- orthorhombic Al2 Cl5 Cu1 S1 (No. 53): r2SCAN atomic volume 27.6 Å³/atom
- orthorhombic Ba1 N2 Ti1 (No. 61): r²SCAN+rVV10 atomic volume 17.7 Å³/atom
- orthorhombic Ag1 Hg1 Pd2 (No. 38): r2SCAN atomic volume 16.8 Å³/atom
- Ni4Cu20Be22PbSn (P4mm): r2SCAN atomic volume 10.4 Å³/atom
- trigonal In3 N2 Y9 (No. 164): r²SCAN+rVV10 atomic volume 24.1 Å³/atom
- rock-salt BaO (Fm-3m): r2SCAN atomic volume 21.3 Å³/atom
- monoclinic Li1 Na11 Nb4 O17 (No. 8): HSE06 atomic volume 12.2 Å³/atom
- monoclinic Al3 Cu1 Ge6 Li2 N12 (No. 7): r2SCAN atomic volume 10.8 Å³/atom
- MnBe2As2 (P-3m1): r2SCAN atomic volume 15.6 Å³/atom
- cubic Ru2 Sb1 Sc1 (No. 225): r²SCAN+rVV10 atomic volume 15.8 Å³/atom
- triclinic Ag3 Al4 Li1 Mg4 O16 Zn4 (No. 1): r2SCAN atomic volume 12.0 Å³/atom
- orthorhombic Al3 Cu1 O10 Si2 (No. 29): r2SCAN atomic volume 10.6 Å³/atom
- monoclinic ordered Co3Ir2ZnGa3.5Al0.5 (No. 12): PBEsol atomic volume 12.4 Å³/atom
- Mg2Zn7InSbTeO16 (C2221): HSE06 atomic volume 11.4 Å³/atom
- tetragonal ordered Mg0.75Cd0.25S (No. 139): r²SCAN+rVV10 atomic volume 18.2 Å³/atom
- ScSbSe3 (R3m): r²SCAN+rVV10 atomic volume 25.6 Å³/atom
- trigonal Cd3 Ga3 O14 Sb1 Si2 (No. 150): PBEsol atomic volume 12.0 Å³/atom
- rhombohedral H1 Mo1 N3 Si1 (No. 160): r²SCAN+rVV10 atomic volume 9.5 Å³/atom
- orthorhombic As1 Pd6 Si1 (No. 26): r2SCAN atomic volume 15.1 Å³/atom
- monoclinic Br2 Cd1 Cl3 Tl3 (No. 12): r²SCAN+rVV10 atomic volume 29.1 Å³/atom
- monoclinic As34 Mg1 Si30 (No. 12): r²SCAN+rVV10 atomic volume 22.6 Å³/atom
- hexagonal nickel monophosphide (NiP) (No. 194): r2SCAN atomic volume 12.3 Å³/atom; vs lab value: NiP (Pbca): volume 12.72 Å³/atom (diffraction)
- hexagonal B2 Os3 Zn2 (No. 194): r2SCAN atomic volume 12.0 Å³/atom
- hexagonal Bi3 K2 Zn3 (No. 193): r²SCAN+rVV10 atomic volume 36.5 Å³/atom